Formula; Symmetry; Case; Method; Remark; Result; experimental value
Ba₂SeH₂; #139; uniaxially strained by +1.6% along [100]; PBEsol; doubtful: two programs disagree under PBEsol; direction-averaged hole mass mh (harmonic mean) 2.293 m_0; -
BaSrPCl; R3m; -; PET-MAD-S 1.6 (machine-learned potential); -; bulk elastic modulus 28 GPa; -
Li₂HgSiSSe₃; #1; ordered, space group P1, 50% unlike pairs; PBEsol; -; relative energy taking the Cm atomic ordering with 67% unlike-species pairs as zero 6.336 meV per atom; -
NaVO2; P2/c; -; GAM; -; "electronic density of states near the Fermi level (within about 0.4 eV) 0.626 states/eV per atom; largest single-site spin moment (m_max) 1.674 μB"; NaVO2 (C2/m): ordered moment 0.98 μB (powder, for V)
sodium copper sulfide NaCuS; #194; -; HSE06; -; calculated E_gap 1.56 eV; -
Nb₅CN₄; #166; -; PBEsol; -; ΔHf -1.07 eV atom⁻¹; -
Zr₄Ni₅Pt₃Sn₄ intermetallic; #215; -; PET-OMat-S (machine-learned potential); -; volume 16.8 Å^3/atom; -
Mn₅Au₇ intermetallic; #12; -; MACE-MPA-0 (machine-learned potential); without LO-TO splitting; highest-frequency Γ mode without LO–TO splitting 195 cm^-1; -
yttrium palladium copper silicide YPd₄Cu₂Si; #166; biaxial ε∥ = +1.5%, (0001) plane; PBEsol; -; volume 15.1 Å^3/atom; -
sodium lithium rhodium oxide Na₂Li₂RhO₄; #12; -; r2SCAN; -; net magnetic moment μ 0.11 μ_B/atom; -
MgTaOs2; P4/mmm; -; PBEsol+SOC; without LO-TO splitting; highest-frequency Γ mode without LO–TO splitting 353 cm^-1; -
barium yttrium bismuth oxide Ba₄YBiO₈; #65; lattice fixed to that of Ba₄YSbO₈; DD-r2SCANH; -; calculated smallest direct gap 4.563 eV; -
SrZn₂Sn₂ intermetallic; #11; -; HSE06; -; volume 24.7 Å^3/atom; -
beryllium magnesium telluride Be₄MgTe₅; #119; lattice fixed to that of Be₄CdTe₅; r2SCAN; -; "direction-averaged hole mass mh (harmonic mean) 0.390 m_0; median photon energy hν for optical transitions 5.580 eV"; -
barium ruthenium oxide Ba₃RuO₅; #71; -; MACE-MPA-0 (machine-learned potential); without LO-TO splitting; highest-frequency Γ mode without LO–TO splitting 503 cm^-1; -
rubidium calcium lead bromide Rb₂CaPbBr₆; #225; lattice fixed to that of Cs₂CaPbBr₆; TASK; -; calculated smallest direct gap 5.362 eV; -
hexachlorobenzene (C₆Cl₆); -; -; TASK; doubtful; direction-averaged hole mass mh (harmonic mean) 3.931 m_0; -
barium copper arsenide BaCu₄As₂; #166; biaxial ε∥ = -1.6%, (0001) plane; r2SCAN; -; "electronic density of states near the Fermi level (within about 0.2 eV) 0.269 states/eV per atom; strain-induced change in total energy 6.083 meV per atom; mean biaxial stress (tension positive) -3.137 GPa"; -
C₄H₄GaI₃N₂; #2; biaxial ε∥ = -1.2%, (010) plane; HSE06+D3(BJ); doubtful; electron effective mass 4.84 m_0; -
Ir₈Ni intermetallic; #139; uniaxially strained by +0.75% along [100]; PET-OMat-S (machine-learned potential); -; "strain-induced change in total energy 1.148 meV per atom; axial stress under uniaxial loading (tensile positive) 3.398 GPa"; -
PdAs₂O₆; #162; biaxial ε∥ = -0.5%, (101̄0) plane; LAK; -; calculated E_gap 0.00 eV; -
lead fluoride PbF₄; #15; -; PET-MAD-S 1.6+D3(BJ) (machine-learned potential); -; ΔHf -2.06 eV atom⁻¹; PbF4 (I4/mmm): formation enthalpy -222.3 kcal/mol (single crystal, 298 K)
Mg₂Cu₂Ga₃ intermetallic; #12; -; SevenNet-l3i5 (machine-learned potential); -; "VRH shear modulus G 15.79 GPa; aggregate Young's modulus Y (VRH) 43.93 GPa; Hill-averaged Poisson ratio 0.391; longitudinal sound speed in the polycrystalline material 3.999 km/s; speed of sound (shear waves, polycrystal) 1.693 km/s; θD^el 223.6 K"; -
CrRuFe2; P4/mmm; -; PBEsol; doubtful; μ_orb of the most magnetic element 0.038 μB; -
tantalum platinum selenide TaPt₃Se₈; #12; at 4 GPa; r2SCAN+D3(BJ); -; volume 20.2 Å^3/atom; -
Ag₄Bi₃SbO₄S₄; #107; -; TM; -; calculated smallest direct gap 0.866 eV; -
ZnAl2SnN4; Pm; -; LDA; -; electron effective mass 0.21 m_0; -
iron silicide Fe₅Si₇; #107; biaxial ε∥ = -2%, (001) plane; TASK; -; net magnetic moment μ 0.44 μ_B/atom; -
In₄NP₂As; #6; biaxial ε∥ = -2%, (100) plane; GFN1-xTB (tight binding); -; "strain-induced change in total energy 7.171 meV per atom; mean biaxial stress (tension positive) -2.353 GPa"; -
AgInZnGeTe₄; #82; -; PET-OMAD-S (machine-learned potential); -; lowest Γ-point phonon frequency excluding acoustic modes (imaginary reported as negative) 22.89 cm^-1; -
TiNb₂Cd intermetallic; #131; -; PBEsol; without LO-TO splitting; highest-frequency Γ mode without LO–TO splitting 282 cm^-1; -
Li₂HgSnS₂Te₂; #5; applied [010]–[001] shear of +3.6%; HSE06; -; calculated E_gap 1.88 eV; -